Computed values

Compound	Space group	System	measured	Method	Result
Ir₂Zr	Fd3̄m, #227	compare: structure	volume = 16.61 Å³/atom (diffraction)	RPBE	volume calculated with the RPBE functional 17.28 Å^3/atom; RPBE formation energy -0.689 eV/atom
Mg₂SiO₄ (dimagnesium silicate)	Fddd, #70	-	-	DFT (r2SCAN)	magnetization M 0.00 μB/atom
Ba₂O₆PtTi	Fm3̄m, #225	-	-	DFT (r2SCAN)	rigidity modulus 99 GPa; Young modulus 251 GPa
LiLuO₂	I4₁/amd, #141	-	-	DFT (r2SCAN)	formation energy per atom -3.16 eV/atom